DFT results

r2SCAN+rVV10 run on Sn2Re2Se5Te3 (P3m1), at 2 GPa finished: a = 3.600 Å, lattice parameter c = 25.70 Å, calculated density = 7.987 g/cm³, average nearest-neighbor distance = 2.694 Å, distance from selenium to the closest atom in its first coordination shell = 2.548 Å, longest center-to-vertex distance in the Se coordination polyhedron = 2.722 Å
BEEF-vdW run on AlLiPdSc (No. 216), same cell size and shape as ScNiLiAl finished: D(E) averaged from about 0.2 eV below to about 0.2 eV above E_F = 0.810 states/eV per atom, ⟨v_F⟩ = 2.940 10⁵ m/s
DFT (r2SCAN) run on rhombohedral antimony selenide (No. 166) finished: calculated minimum vertical band gap = 0.171 eV; vs experimental value: Sb2Se3 (phase not stated): smallest direct gap 1.17 eV (polycrystal, stoichiometric)
DFT (PBEsol) run on cadmium selenate (CdSeO4) (No. 31), same cell size and shape as CdSO4 finished: min. optical phonon freq. at Γ (imag. as negative) = 62.52 cm⁻¹, mean high-frequency relative permittivity = 3.866, orientationally averaged refractive index in the long-wavelength limit = 1.966
TPSSh run on rubidium tetrachloroaurate (RbAuCl4) (No. 15) finished: calculated bandgap = 2.88 eV; vs experimental value: optical gap 2.37 eV (layered ABX4 type, monoclinic, powder absorption spectroscopy)
HSE06+D3 run on C2F6Se (No. 11), under 1.5 GPa finished: calculated density = 2.997 g/cm³, average nearest-neighbor distance = 1.480 Å, distance from carbon to the closest atom in its first coordination shell = 1.335 Å, longest center-to-vertex distance in the C coordination polyhedron = 1.480 Å
DFT (PBEsol) run on Pt4Fe2SeS3 (No. 8) finished: D(E) averaged from about 0.2 eV below to about 0.2 eV above E_F = 0.589 states/eV per atom
vdW-DF-cx run on HfZr3S4Se4 (P3m1) finished: calculated bandgap = 0.58 eV
r2SCAN+rVV10 run on As2Ga2S3Te3 (No. 160), biaxially strained by -1% in the (0001) plane finished: mean atomic volume = 23.1 A^3/atom
PET-OMAD-S (machine-learned potential) run on nickel trialuminide (NiAl3) (No. 47), biaxially strained by -0.8% in the (001) plane finished: mean atomic volume = 13.7 A^3/atom
DFT (r2SCAN) run on Y3AsOS2 (C2/m) finished: mean radius of the first coordination shell around the yttrium site = 2.682 Å
DFT (r2SCAN) run on LiAg2PSe4 (I-4) finished: E_form = -0.40 eV/atom